Simulation summary

compound, symmetry, system, method, remark, result, expt.
rock salt PuSb, -, -, LDA, -, volume per atom 28.2 A^3/atom, volume = 30.15 Å³/atom (diffraction)
ilmenite-type NbLiO3, "R-3, #148", "rhenium substitutional on niobium (Re_Nb), 1-in-8 replacement", r2SCAN+rVV10, -, calculated largest spacing between adjacent energy levels near the Fermi level 2.609 eV, undoped NbLiO3 (R3c): band gap = 4.19 eV (ultraviolet reflectivity)
Al6Zn2Ag3, "R-3m, #166", "tin substitutional on aluminum (Sn_Al) (next to 9 Al and 3 Zn), 1-in-24 replacement", r2SCAN, -, substitution energy E_sub 0.92 eV, -
Pd2PtMg, "P4/mmm, #123", "copper substitutional on palladium (Cu_Pd), 1-in-16 replacement", PBEsol, -, electronic density of states near the Fermi level (within about 0.4 eV) 0.802 states/eV per atom, -
Hf2Se3, P21/m, "(100) surface, 12.7 Å film", PET-OMAD-S (machine-learned potential), -, surface energy per unit area 0.78 J/m2, -
Ag8ZrHfSc10, "I4/mmm, #139", -, PET-MAD-S 1.6 (machine-learned potential), -, bulk modulus B0 74 GPa, -
Cd2SnSe4, Fmm2, -, r2SCAN, -, hole conductivity effective mass (directional harmonic mean) 0.395 m0, -
PtCo2Si2(1 0 0), "P4/mbm, #127", 9.9 Å thick film, MACE-MPA-0 (machine-learned potential), -, surface energy per unit area 1.72 J/m2, -
BeCs2O2(0 1 0), "C2/m, #12", 5.9 Å thick film, HSE06, -, calculated band-gap energy 2.74 eV, -
Sr6As3P, Cm, -, HSE06, -, calculated band-gap energy 1.15 eV, -
NbZrTe4, "C2/m, #12", -, HSE06+D3(BJ), doubtful: it includes the strain energy of another functional's geometry, formation energy from the elements -0.72 eV per atom, -
Pd8SbTe2, C2/m, -, r2SCAN, -, a-axis lattice constant 15.24 Å; length of lattice vector b 4.170 Å; unit-cell parameter c 6.266 Å; density ρ 10.75 g/cm3; average nearest-neighbor distance 2.685 Å; β angle of the conventional unit cell 107.6 degrees, -